crystal	space group	case	functional	result	experiment
BaYCu10	Pmmm	-	r2SCAN	volumetric mass density 7.66 g cm⁻³; ΔE vs. competing phases 35 meV atom⁻¹; cohesion energy 3.83 eV/atom; DOS(E_F) 0.46 per eV per atom	-
Th2NiIr	P21/m	-	r2SCAN	intrinsic resistivity at 300 K 16.0 μΩ cm	-
Fe6Ga2B	Fm-3m	-	r2SCAN	bulk elastic modulus 152 GPa	-
HgBeSe2	I-42d	-	r2SCANh	low-frequency dielectric constant 14.5	-
alpha-B2O3	P3121	-	r2SCAN	max. principal κ_L (300 K, BTE, r2SCAN) 11.12 W/(m·K)	-
Nb3Se4	P63/m	-	r2SCAN	phonon-limited resistivity along the most conductive direction at 300 K 146.28 μΩ cm	-
Heusler Cu2HfAl	Fm-3m	-	r2SCAN	shear modulus G 59 GPa; modulus of elasticity 157 GPa	-
3C-gallium monophosphide	-	-	r2SCAN	bulk elastic modulus 88 GPa	bulk modulus = 88.2 GPa (300 K, from measured elastic constants)
NaDyCl4	P-1	-	r2SCAN+rVV10	volumetric mass density 3.73 g cm⁻³; ΔE vs. competing phases 0 meV atom⁻¹	-
Ti5Sn2	C2/m	(31-1) surface	r2SCAN	E_surf 1.51 J/m²	-
Y4GeS3	Pm-3m	-	r2SCAN	magnetic moment per atom 0.00 μ_B/atom	-
sulvanite-type copper vanadium selenide	-	-	strained cells' stresses (r2SCAN+rVV10)	longitudinal modulus C_L as entered in AMSET 75 GPa	-